| Crystal | Space group | Case | Method | Remark | Result | measured |
|---|---|---|---|---|---|---|
| TiS$_2$ | - | 2D form | GGA-PBE | - | electron affinity 5.7 eV | - |
| TiHf$_2$Si$_6$ | C222 | - | r²SCAN | doubtful: it includes the strain energy of another functional's geometry | formation energy -0.5 eV per atom | - |
| CsPbClI$_2$ | Pmmm | - | PET-OMAD-S (machine-learned potential) | - | formation energy -1.2 eV per atom | - |
| LiAuRe2O8 | I-4 | - | GGA-PBEsol | - | volume 13 Å³ per atom | - |
| LaLuO$_3$ | P2$_1$/m | - | GGA-PBE | - | mean electron effective mass 1.48 electron masses | - |
| PtPdSi2 | P21/m | -2% biaxial strain in the (010) plane | GGA-PBEsol | - | longest distance from Pd to its first shell of neighbours 2.854 Å; strain normal to the (010) plane 2.477 % | - |
| beta-PbO | - | initially orthorhombic Pca2_1 | rev-vdW-DF2 | - | volume 20 Å³ per atom | volume 19.22 Å³/atom (diffraction) |
| W$_2$Al | P4$_2$/mnm | +1% (110) biaxial strain | r²SCAN | - | volume 15 Å³ per atom | - |
| GeTe | - | 2D form, biaxial strain ε$_∥$ = +1% | SevenNet-0 (machine-learned potential) | - | energy relative to the unstrained cell 1.187 meV/atom; mean in-plane stress, positive in tension 0.421 N/m | - |
| BC8 Si | - | - | GGA-PBE | - | density 2.518 g/cm³; mean distance to the nearest neighbour 2.341 Å; lattice constant a 6.667 Å; shortest distance from Si to another atom 2.341 Å | density 2.559 g/cm³ (Si-III (gamma), cubic, metastable, after pressure release), a = 6.628 Å (polycrystal, X-ray diffraction) |
| MoReS$_4$ | R3m | - | revTPSS | doubtful: it includes the strain energy of another functional's geometry | formation energy -0.5 eV per atom | - |
| TaNb2Mo3Co7 | R3m | - | GGA-PBEsol | - | computed band gap 0.0 eV | - |
| NaSnN | P6$_3$mc | - | RPBE | - | bulk modulus 45 GPa | - |
| Mg5Zn2O7 | I4/mmm | - | SevenNet-l3i5 (machine-learned potential) | without LO-TO splitting | highest zone-center phonon frequency 551 cm⁻¹ | - |
| rock-salt CaSe | Fm-3m | - | LDA | - | computed smallest direct gap 2.749 eV | smallest direct gap 4.9 eV (NaCl structure, 2 K, at X) |
| Os$_2$Si$_3$ | Pbcn | -1.5% (001) biaxial strain | PET-MAD-S 1.6 (machine-learned potential) | - | volume 14 Å³ per atom | unstrained Os2Si3 (Pbcn): volume 13.74 Å³/atom (diffraction) |
| HfTiO$_4$ | P2$_1$/c | +2% uniaxial deformation along [100] | GGA-PBE | - | computed band gap 2.2 eV | HfTiO4 (orthorhombic, Pbcn): optical gap 3.42 eV (film, annealed, indirect allowed transition, XPS Hf:Ti 0.38:0.62, optical absorption) |
| Al$_3$GaN$_4$ | P3m1 | [1$\bar{1}$00], [0001] shear strain component = +1.5% | HSE06@PBE | - | computed band gap 4.4 eV | Al3GaN4 (alloy, P63mc): band gap 5.2 eV (film, doped, 295 K, photoluminescence) |
| ZrGe | Fm-3m | - | SevenNet-0 (machine-learned potential) | - | bulk modulus 107 GPa | - |
| CsAu$_3$PCl | P3m1 | - | r²SCAN+D3(BJ) | doubtful: it relaxed to a cell whose proportions differ from the given one's by over 8% | volume 28 Å³ per atom | - |
| Li$_2$TaNbO$_6$ | Amm2 | -0.75% (100) biaxial strain | HSE06@PBE | - | computed smallest direct gap 5.440 eV | - |
| BaCoPtAs$_2$ | I$\bar{4}$m2 | cell parameters taken from BaCoNiAs$_2$ | PW91 | doubtful | largest spin moment on one atom 0.944 μB | - |
| rosiaite-type CaSb$_2$O$_6$ | - | +2.25% uniaxial deformation along [1$\bar{1}$00] | GGA-PBEsol | - | mean transverse strain -0.788 % | - |
| MnS | R-3m | +1.6% biaxial strain in the (0001) plane | SevenNet-0 (machine-learned potential) | - | volume 17 Å³ per atom | unstrained MnS (F-43m): volume 21.95 Å³/atom (diffraction) |
| Lu3Mn2Pb2Ge | Cmcm | - | GGA-PBE | - | computed gap between filled and empty bands at the mesh's k-points, which can be wider than the band gap (0 if under 0.1 eV) 0.00 eV | - |
| WMoO$_6$ | P4cc | -2.4% (001) biaxial strain | LDA | - | volume 12 Å³ per atom | - |
| Ta2NbC3 | P-6m2 | -1% uniaxial strain along [0001] | r²SCAN | - | volume 13 Å³ per atom | - |
| FePtNi2 | F-43m | - | r²SCAN | doubtful: it includes the strain energy of another functional's geometry | formation energy 0.4 eV per atom | - |
| BaVO$_3$ | P1 | - | PBE+U | - | lattice constant a 5.750 Å; lattice constant b 5.758 Å; lattice constant c 11.80 Å | - |
| TiNbO$_4$ | Cmmm | - | GGA-PBE | - | lattice constant a 6.682 Å; lattice constant b 6.824 Å; lattice constant c 2.984 Å; density 4.997 g/cm³; mean distance to the nearest neighbour 2.003 Å | - |
| Mg2Ni3Ga | R-3m | +3% uniaxial strain along [1-100] | GGA-PBEsol | - | density of states within about 0.2 eV of the Fermi level 0.469 states/eV per atom; energy relative to the unstrained cell 6.279 meV/atom; uniaxial stress, positive in tension 5.046 GPa | - |
| TiCo | Pm-3m | +1.5% biaxial strain in the (001) plane | LDA | doubtful | volume 12 Å³ per atom | - |